| crystal | space group | functional | remark | highest-frequency Γ mode without LO–TO splitting [cm-1] | experiment |
|---|---|---|---|---|---|
| monoclinic WY2O6 | - | r²SCAN | without LO-TO splitting | 836 | - |
| NbYBa2O6 | I4/m, no. 87 | r²SCAN | without LO-TO splitting | 795 | NbYBa2O6 (Fm-3m): highest zone-centre phonon = 806 cm⁻¹ (powder, Raman) |
| epsilon1-Cu3Ge | Pmmn, no. 59 | r²SCAN | without LO-TO splitting | 243 | - |
| Y2C3N6 | R-3c, no. 167 | r²SCAN | without LO-TO splitting | 2257 | - |
| Ca(OH)2 | P-3m1 | r2SCAN+rVV10 | without LO-TO splitting | 3790 | highest zone-centre phonon = 3645 cm⁻¹ (brucite type, powder, infrared spectroscopy) |
| Al2MnTeO8 | Cmmm, no. 65 | r2SCAN+U | without LO-TO splitting | 818 | - |
| Ba2MnNbO6 | I4/mmm | r2SCAN+U | without LO-TO splitting | 780 | - |
| Au4Tl2S3 | Pmmn, no. 59 | r²SCAN | without LO-TO splitting | 364 | - |
| CoTi4P6O24 | R-3, no. 148 | r2SCAN+U | without LO-TO splitting | 1266 | - |
| Ta6Bi2O19 | P63/mcm, no. 193 | r²SCAN | has imaginary modes; without LO-TO splitting | 920 | - |
| AlFeY2O6 | P21/c, no. 14 | r2SCAN+U | without LO-TO splitting | 697 | - |
| InPt2Zr2Sb | I-42d, no. 122 | r²SCAN | without LO-TO splitting | 223 | - |
| Re2NiO8 | C2/m, no. 12 | r2SCAN+U+rVV10 | without LO-TO splitting | 1040 | - |
| Ag3AsF12 | P-1, no. 2 | r²SCAN | without LO-TO splitting | 716 | - |
| Ti3Mn2O8 | C2/m, no. 12 | r2SCAN+U | without LO-TO splitting | 691 | - |
| Zn2MgP2 | P-3m1, no. 164 | r²SCAN | without LO-TO splitting | 302 | - |
| ordered Ge0.5Si0.5S2 | I-4, no. 82 | r²SCAN | without LO-TO splitting | 527 | - |
| Cr3GaS5 | P1, no. 1 | r²SCAN | has imaginary modes; without LO-TO splitting | 384 | - |
| Nb2Sr3Li6O11 | Pmma, no. 51 | r²SCAN | without LO-TO splitting | 787 | - |
| GaN | - | r²SCAN | without LO-TO splitting | 696 | highest zone-centre phonon = 692 cm⁻¹ (300 K, inelastic x-ray scattering) |
| Zr3Sc4O12 | P1, no. 1 | r²SCAN | without LO-TO splitting | 759 | - |
| MnInZrF7 | Cmcm | r2SCAN+U | has imaginary modes; without LO-TO splitting | 585 | - |
| Sr3Ca3TiS8 | R-3m | r2SCAN+rVV10 | without LO-TO splitting | 287 | - |
| KMnGa2(PO4)3·2H2O | C2/c, no. 15 | r2SCAN+U | without LO-TO splitting | 3530 | - |
| LiP5 | Pna21 | r²SCAN | without LO-TO splitting | 495 | - |
| Ti3FeS6 | P-31c, no. 163 | r²SCAN | without LO-TO splitting | 375 | - |
| ZrBiBa2O6 | P-1, no. 2 | r²SCAN | has imaginary modes; without LO-TO splitting | 702 | - |
| MnAsO4 | P21/c, no. 14 | r2SCAN+U | without LO-TO splitting | 913 | - |
| Mg2SeO3F2 | Pnma, no. 62 | r²SCAN | without LO-TO splitting | 867 | - |
| BeLi2SiTe4 | I-4, no. 82 | r2SCAN+rVV10 | without LO-TO splitting | 444 | - |
| Mg2Pt3O8 | R-3m | r²SCAN | without LO-TO splitting | 630 | - |
| olivine ScLiGeO4 | - | r²SCAN | without LO-TO splitting | 853 | - |